Simulation summary

crystal	space group	case	functional	result	observed
rhombohedral tetraaluminium tricarbide	-	neutral copper interstitial (Cuᵢ), 28-atom simulation cell	HSE06	theoretical HOMO-LUMO energy gap ΔE_HL 0.000 eV	-
B2 ruthenium monoaluminide	#221	-	LDA	volume per atom 12.9 Å^3/atom	volume = 13.39 Å³/atom (diffraction)
ordered GaP₀.₅As₀.₅(112̄0) surface	#156	9.8 Å thick layer	HSE06@PBE	ionization potential (IP) 5.60 eV	-
KO4Cl	Pnma	(001) surface, 7.3 Å film	PBEsol	ionization potential (IP) 7.51 eV	-